Computed values

| Compound | Functional | V/N [Å3/atom] | observed |
|---|---|---|---|
| cubic ZrO2 | DFT (LDA) | 10.7 | volume = 11.34 Å³/atom (diffraction) |